First-principles data

We ran GW (G0W0 from r2SCAN) on Al2S2Te (#109) and found that its computed Eg is 4.24 eV. We ran DFT-HSE06 on Cs2KIrO6 (Fm-3m) and found that its computed Eg is 1.50 eV. We ran HSE06+D3(BJ) on HfZrSe2Te2 (Cm) (+1.5% biaxial strain in the (100) plane) (remark: doubtful: the gap is so narrow that the bands may be crossed or inverted) and found that its computed Eg is 0.13 eV. When La2CoNiO6 (#148) is calculated with DFT-HSE06, the computed Eg is 1.15 eV. We ran OFR2 on ordered Ta0.5Nb0.5As0.5P0.5 (#7) and found that its computed Eg is 0.00 eV. When SrMo2O4 (I41/amd) is calculated with DFT-HSE06, the computed Eg is 2.43 eV. When SrAg2PbS4 (#121) (-1.5% strain applied along the [100] axis) is calculated with DFT-HSE06, the computed Eg is 0.00 eV. When TiW (#65) is calculated with DFT-HSE06, the computed Eg is 0.00 eV. In experiments on MgMoO4 (C2/m), the band gap is 4.97 eV (single crystal, optical absorption edge). When MgMoO4 (#14) is calculated with DFT-HSE06, the computed Eg is 6.12 eV. We ran DFT-PBEsol on CaZn5Te6 (P3m1) and found that its computed Eg is 1.11 eV. When Nb2VRh (#123) (+4.5% biaxial (001) strain at constant perpendicular cell length) is calculated with SG4, the computed Eg is 0.00 eV. We ran DFT-r2SCAN on In3GaP3Sb (R3m) (-3% uniaxial strain along [1-100]) and found that its computed Eg is 0.28 eV. When MgSnSiO5 (#9) is calculated with B3LYP, the computed Eg is 5.39 eV. We ran HSEsol on Cd6Te5S (#23) and found that its computed Eg is 0.84 eV. When AgCuAl2O4 (#187) ((0001) biaxial strain, ε = +0.5%) is calculated with DFT-HSE06, the computed Eg is 2.48 eV. We ran DFT-HSE06 on ordered Ta0.25Nb0.75CoSi (#215) and found that its computed Eg is 1.60 eV.